Within MACE-MPA-0 (machine-learned potential), Al6Cu2CoIr [P3m1, #156] is found to have a volume of 14.8 Å³ per atom.
LiNbO3-type magnesium metatitanate (under uniaxial strain of +1.5% in the [1-100] direction) was studied in r2SCAN, where its volume equals 10.3 Å³ per atom. As measured, unstrained MgTiO3 (R-3) has a volume of 10.25 Å³/atom (diffraction).
Within rev-vdW-DF2, W2S3Se [Cm, #8] ((100) in-plane biaxial strain of -1.2%) is found to have a volume of 18.4 Å³ per atom.
Within PBEsol, SnGeAs2 [I-42d, #122] is found to have a volume of 23.9 Å³ per atom.
Within PBEsol, Sb4N6O [Pnnm] is found to have a volume of 21.4 Å³ per atom.
Within MACE-MPA-0 (machine-learned potential), Sr3V2O8 (strontium orthovanadate) [C2/m, #12] is found to have a volume of 14.7 Å³ per atom. When Sr3V2O8 (R-3m) is measured, the volume is 14.10 Å³/atom (diffraction).
Within vdW-DF, C2H8BrN [C2/m, #12] is found to have a volume of 10.6 Å³ per atom.
Within r2SCAN, GaCu2Ni3 [Cmmm, #65] is found to have a volume of 11.2 Å³ per atom.
Within SCAN, In4P2BiSb [Pmm2, #25] is found to have a volume of 30.6 Å³ per atom.
Within r2SCAN, ScLuSi [I4/mmm, #139] ((001) in-plane biaxial strain of -1%) is found to have a volume of 21.4 Å³ per atom.
Within PBEsol, In3Rh2Ru [P4/mmm, #123] is found to have a volume of 16.2 Å³ per atom.
Co8Cr [I4/mmm, #139] (under uniaxial strain of +2.4% in the [100] direction) was studied in PBEsol (remark: doubtful), where its volume equals 10.6 Å³ per atom.
Within PBEsol, Rh8Ge [I4/mmm] is found to have a volume of 13.6 Å³ per atom.
Within SG4, beta-molybdenum digermanide [I4/mmm, #139] ((100) in-plane biaxial strain of -1.2%) is found to have a volume of 14.6 Å³ per atom. Experiment gives unstrained MoGe2 (Pnma) a volume of 15.65 Å³/atom (diffraction).
Within SevenNet-l3i5 (machine-learned potential), 6H-zinc sulphide [P6_3mc, #186] (under uniaxial strain of +1.5% in the [11-20] direction) is found to have a volume of 20.4 Å³ per atom. Experimentally, unstrained ZnS (4-layer polytype, P63mc) has a volume of 19.81 Å³/atom (diffraction).
PtSnS4 [P-4m2, #115] was studied in PBEsol, where its volume equals 21.6 Å³ per atom.
Al3Ir6Y2B [P-6m2, #187] was studied in HSE06, where its volume equals 16.0 Å³ per atom.
GaMn3 [Pmm2, #25] was studied in PBEsol (remark: doubtful), where its volume equals 11.6 Å³ per atom.
Within SevenNet-0 (machine-learned potential), V2ZrHfC2N2 [C2/m, #12] is found to have a volume of 10.9 Å³ per atom.
Within PBEsol, LaCa2AsO6 [P2_1/c, #14] is found to have a volume of 12.9 Å³ per atom.
GeSnSTe [P4/mmm, #123] (at p = 2 GPa) was studied in r2SCAN, where its volume equals 25.5 Å³ per atom.
Within rVV10, C2H8CdN2O4Te2 [P21/c] (at 8 GPa) (remark: doubtful: the cell isn't fully relaxed) is found to have a volume of 10.9 Å³ per atom.
Within optPBE-vdW, ZnCdMg2O4 [P3m1, #156] ((0001) in-plane biaxial strain of +2.4%) is found to have a volume of 13.7 Å³ per atom.
GaPt2Pu2 [P4/mbm, #127] was studied in PBEsol (remark: not the ground state), where its volume equals 20.5 Å³ per atom.